Computed values

- Mn2FeCoP2 (Pmc21, #26): r²SCAN shear modulus 99 GPa, Young's modulus 245 GPa
- ScAsO3 (R3m, #160): r²SCAN shear modulus 33 GPa, Young's modulus 88 GPa
- BaEr2CoO5 (Immm, #71): r²SCAN+U shear modulus 75 GPa, Young's modulus 192 GPa
- ZrFe3 (P63/mmc, #194): r²SCAN shear modulus 84 GPa, Young's modulus 211 GPa
- SrCoRuO5 (P21/c, #14): r²SCAN shear modulus 59 GPa, Young's modulus 152 GPa
- BaV3O8 (P21/m, #11): r²SCAN+U shear modulus 32.8 GPa, Young's modulus 86 GPa
- K5AgI4 (I4/m): r²SCAN shear modulus 6 GPa, Young's modulus 16 GPa
- rubidium hexafluorohafnate (P-3m1, #164): r²SCAN shear modulus 15 GPa, Young's modulus 38 GPa
- Ta2MoOs (Fm-3m, #225): r²SCAN shear modulus 144 GPa, Young's modulus 369 GPa
- phospham (P212121, #19): r²SCAN shear modulus 62 GPa, Young's modulus 143 GPa
- Si2Se (Cmcm): r²SCAN+rVV10 shear modulus 27 GPa, Young's modulus 67 GPa
- Ti3NbC4 (Cmmm, #65): r²SCAN shear modulus 208 GPa, Young's modulus 499 GPa [experiment: Ti0.75Nb0.25C (alloy, Fm-3m): Young's modulus 497 GPa (nanoindentation)]
- Y4BiTe3 (I4/mmm, #139): r²SCAN+rVV10 shear modulus 31 GPa, Young's modulus 80 GPa
- BaTe2 (I4/mcm): r²SCAN shear modulus 17 GPa, Young's modulus 43 GPa
- Mg4VO5 (C2/m, #12): r²SCAN+U shear modulus 129 GPa, Young's modulus 310 GPa
- KFe2Al3Si2O10(OH)2 (P1, #1): r²SCAN shear modulus 33 GPa, Young's modulus 84 GPa